DFT results

- NiRh2S4 (Imma): r2SCAN V/N 16.2 A^3/atom
- In3Sn4Te8 (C2/m): r2SCAN+rVV10 V/N 31.2 A^3/atom
- MnGa5 (I4/mcm): r2SCAN V/N 16.9 A^3/atom
- La6ON5 (C2/m): r2SCAN V/N 18.4 A^3/atom
- Li2PtAl (F-43m): r2SCAN V/N 13.6 A^3/atom; vs experiment: volume = 13.47 Å³/atom (diffraction)
- HfZr2Ni9 (P4/mmm): r2SCAN V/N 12.8 A^3/atom
- Hg7P4Br6 (P2_1/c): r2SCAN+rVV10 V/N 26.1 A^3/atom
- PrHoSe3 (Cmcm): r2SCAN+rVV10 V/N 26.6 A^3/atom
- Y(IO3)3 (P2_1/c): r2SCAN V/N 15.4 A^3/atom
- SrMgAuZn2 (Imm2): r2SCAN V/N 22.0 A^3/atom
- C12H10N2O5Pb (Cc): r2SCAN+rVV10 V/N 10.6 A^3/atom
- SmY3V4O16 (C222): r2SCAN V/N 13.5 A^3/atom
- Hf3Zr3TiN8 (R-3m): r2SCAN V/N 12.1 A^3/atom
- DyNiGe2 (Cmcm): r2SCAN V/N 17.4 A^3/atom; vs experiment: DyNiGe2 (Immm): volume = 18.22 Å³/atom (293 K, diffraction)
- Li3AsSe4 (Pmn2_1): r2SCAN V/N 24.1 A^3/atom
- KSr2IrH8 (P-3m1): r2SCAN V/N 13.3 A^3/atom
- SrLaPt2Zn2 (P-3m1): r2SCAN V/N 23.1 A^3/atom
- SrMn4Cm3O12 (Pm): r2SCAN+U V/N 11.6 A^3/atom
- RbW3Cl9 (P-3): r2SCAN+U V/N 26.1 A^3/atom; vs experiment: volume = 24.23 Å³/atom (298 K, diffraction)
- NbCrFe (Imma): r2SCAN V/N 13.7 A^3/atom
- Cs3PaNp2Te6 (C2/m): r2SCAN+rVV10 V/N 40.6 A^3/atom
- SrRuZn3 (Pm-3m): r2SCAN V/N 22.0 A^3/atom
- Sc10Sn3Te3 (P-62m): r2SCAN V/N 23.1 A^3/atom
- Cs2KAgF6 (Fm-3m): r2SCAN V/N 19.5 A^3/atom; vs experiment: volume = 19.31 Å³/atom (diffraction)